Calculated properties

- Fe3Si4 in C2/m, (001) surface, 8.9 Å film: PBEsol+DMFT largest lasting moment of a d shell in the paramagnet 1.090 μB, largest instantaneous moment of a d shell 1.918 μB, mass enhancement of the quasiparticles 2.180
- Ni9ZnGa2 in P4/mmm, neutral Ga_Ni defect (site 3 of 4), 48-atom supercell: r2SCAN mean outward shift of the defect site's first shell of neighbours 0.025 Å, largest shift of a host atom 0.108 Å
- CaFeNiAs2(100) slab in I-4m2, thickness t = 6.0 Å: HSE06 (remark: not the ground state) calculated band gap 0.00 eV
- MnB2SnO6 in R-3, Si substituting for B, 1 in 8: r2SCAN lattice constant a 4.824 Å, lattice constant c 15.43 Å, mean distance from the doped site to its 3 nearest neighbours 1.660 Å, change in volume per atom 2.766 %
- Sr3Pt4Zn4 in I-42m, neutral V_Sr defect, 33-site supercell, all Δμ = 0 relative to the elemental phases: PBEsol (remark: doubtful) formation energy 3.54 eV
- PdCoSb4 in P21/c: MACE-MPA-0 (machine-learned potential) shear modulus (Hill average) 35.05 GPa, Young's modulus (Hill average) 92.83 GPa, highest zone-centre vibration of the computed cell 246.4 cm⁻¹, Poisson's ratio (Hill average) 0.324, longitudinal speed of sound in a polycrystal 4.031 km/s, transverse speed of sound in a polycrystal 2.055 km/s
- La4AgAu3 in Pm: PBEsol volume 26.6 Å³ per atom
- Ga4Al2P3Sb3 in P3m1, Pb_Ga defect (site 2 of 4), sublattice concentration 1/12: r2SCAN (remark: doubtful) substitution energy 1.84 eV
- α-Fe2O3 in R-3c: PBEsol (remark: doubtful: the run may have ended in a false, metastable or unconverged electronic or spin state) volume 8.4 Å³ per atom; vs experiment: volume 10.06 Å³/atom (diffraction)
- KMnSbI6 in P312: PBEsol (remark: doubtful) hole mass (harmonic mean over directions) 1.716 m_e
- RhIn5 in I4/mcm, Sn_In defect (10-fold site), sublattice concentration 1/20: PET-OMat-S (machine-learned potential) substitution energy 0.15 eV
- Sc4PdGa3 in Pmm2, Hf substituting for Sc (next to 7 Ga), 1 in 16: PBEsol density of states within about 0.4 eV of the Fermi level 0.783 states/eV per atom
- CaMgLa2 in P4mm: PBEsol elastic constant C13 20.93 GPa, elastic constant C33 33.53 GPa, elastic constant C44 25.10 GPa, Poisson's ratio (Hill average) 0.239, longitudinal speed of sound in a polycrystal 3.283 km/s, transverse speed of sound in a polycrystal 1.923 km/s
- SrPt4As6 in C2/c, Te_As defect (site 1 of 3), sublattice concentration 1/24: MS0 (remark: doubtful: it includes the strain energy of another functional's geometry) substitution energy 0.69 eV
- SnBr2 in P-3m1, two-dimensional (2D) nanosheet, 4-layer slab: LDA ionization energy 6.47 eV
- CrRuPt4 in Amm2: PBEsol magnetic moment 0.18 μB per atom
- Bi8Te3 in R-3m, Sn_Bi defect (site 1 of 4), doped with 12.5% tin: HSE06 calculated gap between filled and empty levels 0.000 eV
- SrFeO2Cl(100) slab in C2/m, thickness t = 9.5 Å: HSE06 (remark: not the ground state) ionization energy 6.52 eV
- Cd3Zn3S4Te2 in Cm, neutral Zn_Cd defect (site 3 of 3), 36-site supercell, all Δμ = 0 relative to the elemental phases: SevenNet-l3i5+D3(BJ) (machine-learned potential) formation energy -0.17 eV
- HfRhCoGa(110) slab in F-43m, thickness t = 4.3 Å: PBEsol (remark: doubtful) work function 4.21 eV
- ordered NaNbSe1.5S0.5(11-20) slab in P3m1, thickness t = 8.7 Å: WC (remark: doubtful: it includes the strain energy of another functional's geometry) surface energy 1.07 J/m²
- wurtzite-stannite MgCu2SiSe4, Sb_Se defect (site 1 of 3), sublattice concentration 1/16: r2SCAN lattice constant a 7.922 Å, lattice constant b 6.874 Å, lattice constant c 6.559 Å, mean distance from the doped site to its 4 nearest neighbours 2.581 Å, change in volume per atom 1.641 %
- Ca5MnSe6 in C2/m, As substituting for Se (site 2 of 2), 1 in 18: PBEsol net spin moment of the cell 14 μB, largest spin moment on one atom 4.450 μB
- Sc2Pt3Al in R-3m, neutral Sc_Al defect, 24-site supercell, all Δμ = 0 relative to the elemental phases: MS0 (remark: doubtful: it includes the strain energy of another functional's geometry) formation energy 0.98 eV
- V3GaC in Cmcm, B_C defect, sublattice concentration 1/6: PBEsol density of states within about 0.4 eV of the Fermi level 0.673 states/eV per atom
- Mg2In4AlZnSn4 in I222: r2SCAN density of states within about 0.4 eV of the Fermi level 0.335 states/eV per atom, energy of mixing from MgIn2ZnSn2 and MgIn2AlSn2 in the Ibam structure 0.565 meV/atom
- Ti2CoNiSi2(010) slab in Pmc21, thickness t = 13.8 Å: r2SCAN work function 3.69 eV
- Ba2Ca2SbBiS in I4mm, Se_S defect, sublattice concentration 1/5: optB88-vdW (remark: doubtful: it includes the strain energy of another functional's geometry) substitution energy 1.03 eV
- PdSnF6 in P-31c, Cr_Pd defect, sublattice concentration 1/6: r²SCAN+rVV10 (remark: doubtful: the cells may be in different spin or electronic states, so their differences needn't come from the stated change) net spin moment of the cell 6 μB
- Hf6TiN7 in R-3, neutral V_Hf defect, 28-site supercell, all Δμ = 0 relative to the elemental phases: PBEsol (remark: doubtful) formation energy 2.17 eV
- AgSn2As3(010) slab in Cc, thickness t = 6.4 Å: HISS (remark: doubtful: the gap is so narrow that the bands may be crossed or inverted) calculated smallest direct gap 0.667 eV
- FeCu3O6 in Cmmm: r2SCAN (remark: not the ground state) density of states within about 0.4 eV of the Fermi level 0.385 states/eV per atom, spin polarisation near the Fermi level 4.94 %, largest spin moment on one atom 3.090 μB